Within GW (G0W0@PBE), SnSi5Ge6 (space group P-4m2) is found to have a computed lowest direct bandgap of 0.741 eV.
Within HSEsol, MgCuP (space group Pnma, No. 62) is found to have a computed lowest direct bandgap of 1.363 eV.
Within r2SCAN, Pb2BiNbO6 (space group Amm2, No. 38) is found to have a computed lowest direct bandgap of 2.210 eV.
In the lab, unstrained BaZrO3 (cubic perovskite, Pm-3m) shows a smallest direct gap of 4.89 eV (UV-visible transmittance). cubic perovskite barium zirconate (biaxial ε∥ = -1.5%, (001) plane) was studied in RPBE, where its computed lowest direct bandgap equals 3.426 eV.
Within HSE06@PBE, Zr3Ge3N8 (space group R3) is found to have a computed lowest direct bandgap of 2.375 eV.
Zr3SiO8 (space group P-43m) (+3.6% uniaxial strain along [110]) was studied in HSE06@PBE, where its computed lowest direct bandgap equals 5.682 eV.
Within PBEsol, an ultrathin sheet of Cd2SSe is found to have a computed lowest direct bandgap of 1.597 eV.
As measured, SnO2 (tetragonal, P42/mnm) has a band gap of 3.6 eV. SnO2 (tin dioxide) (space group P4_2/nmc, No. 137) was studied in HSE06, where its computed lowest direct bandgap equals 2.222 eV.